Benchmark for double perovskite Ba2YRuO6

Curie-Weiss temperature. Calculations give -265 K with r²SCAN. In the lab it is -571 K (double perovskite).

Volume. Calculations give 14.37 Å³/atom with GGA-PBEsol, 14.4 Å³/atom with HSE, 14.43 Å³/atom with r2SCAN+rVV10, 15.08 Å³/atom with MACE-MPA-0 (machine-learned potential), 14.57 Å³/atom with r²SCAN, 15.11 Å³/atom with SevenNet-0 (machine-learned potential) and 14.81 Å³/atom with GGA-PBE. Measurements give 14.50 Å³/atom (diffraction).

Lattice constant a. Calculations give 8.312 Å with GGA-PBEsol. Experiment gives 8.338 Å (295 K, powder X-ray diffraction).